Crystal & Symmetry & Case & Theory & Calculated Eg^dir [eV] & measured \\
\hline
Rh2S3(0001) slab & R-3c, #167 & d_slab = 7.9 Å & HSEsol & 1.129 & bulk Rh2S3 (orthorhombic, Pbcn): band gap 0.8 eV (thermal gap) \\
HfTiO4 & P2/c & - & PBEsol & 2.893 & - \\
BeZnSTe & Cm & (010) surface, 9.7 Å film & PBEsol & 2.049 & - \\
Ga3P2Sb & P3m1, #156 & - & HSE06 & 0.617 & Ga3P2Sb (alloy, F-43m): band gap 1.7 eV (film, spectroscopic ellipsometry) \\
HgZnSSe & P3m1, #156 & - & rSCAN & 0.275 & - \\
Pb2SSe(110) slab & P4/mmm, #123 & d_slab = 6.0 Å & HSE06@PBE & 2.075 & bulk PbS0.5Se0.5 (alloy, Fm-3m): band gap 0.33 eV (300 K) \\
RbGeCl3(100) slab & P2_1/m, #11 & d_slab = 10.9 Å & HSE06@PBE & 4.768 & bulk RbGeCl3 (P21/m): optical gap 3.9 eV (powder, UV-visible absorption edge) \\
zincblende HgTe(110) slab & - & d_slab = 14.0 Å & PBE & 0.311 & bulk HgTe (F-43m): band gap 0 eV (a semimetal, at an unstated temperature) \\
beta-Si3N4(0001) slab & P6_3/m, #176 & d_slab = 4.4 Å & PBE & 1.308 & bulk Si3N4 (cubic spinel, Fd-3m): band gap 4.8 eV (powder, soft X-ray absorption and emission spectroscopy) \\
InGaAlN3 & Cm & (010) surface, 4.9 Å film & HSE06@PBE & 2.071 & - \\
β-InSe & P6_3/mmc, #194 & - & HSE06@PBE & 0.990 & band gap 1.34 eV (as the energy of the lowest free exciton, at 17 K, by optical absorption, on a single crystal) \\
Ta2O5(010) slab & Pmmn, #59 & d_slab = 19.5 Å & HSE06@PBE & 3.931 & bulk Ta2O5 (Amm2): band gap 4.0 eV (powder, diffuse reflectance) \\